Simulation summary

When Ca2PBr (R-3m) (on the lattice of Ca2PI) is calculated with LDA, the calculated Eg (direct) is 1.748 eV.

Measurements on unstrained BaSe (NaCl type, Fm-3m) find a smallest direct gap of 3.66 eV (single crystal, 2 K, direct gap at X point). We ran GLLB-SC on B1 BaSe (-2% uniaxial strain along [111]) and found that its calculated Eg (direct) is 4.010 eV.

When K2PtBr4 (P4/mmm) (+1% biaxial strain in the (001) plane) is calculated with HSE06@PBE, the calculated Eg (direct) is 2.779 eV.

We ran PBEsol0 on ScAl2N3 (P3m1) and found that its calculated Eg (direct) is 4.985 eV.

When YScGaN3 (P3m1) (on the lattice of YScInN3) is calculated with WC, the calculated Eg (direct) is 1.832 eV.

When InGaP2 (alloy, F-43m) is measured, the band gap is 1.9 eV (295 K). We ran HSE06@PBE on CuAu-ordered InGaP2 and found that its calculated Eg (direct) is 1.766 eV.

We ran GGA-PBEsol on Na2HgO2 (I4/mmm) (-3% biaxial strain in the (001) plane) and found that its calculated Eg (direct) is 1.686 eV.

When antifluorite Li2Se (Fm-3m) (+1% biaxial strain in the (001) plane) is calculated with HSE06@PBE, the calculated Eg (direct) is 4.316 eV.